Calculated properties

orthorhombic mercuric sulfate in Pmn2$_1$ / optB86b-vdW / calculated electronic band gap 1.42 eV [lab value: band gap = 4.13 eV (298 K, UV-Vis-NIR transmittance)]
monoclinic Pr$_2$Te$_4$O$_{11}$ in C2/c / B3LYP (remark: 4f levels left out) / calculated electronic band gap 5.13 eV
zircon-type ZrSiO$_4$, on the r2SCAN structure / B3LYP / calculated electronic band gap 6.74 eV [lab value: band gap = 6.5 eV (body-centred tetragonal, approximate experimental value)]
cubic ZrTe$_3$O$_8$ in Ia$\bar{3}$ / HSEsol / calculated electronic band gap 5.15 eV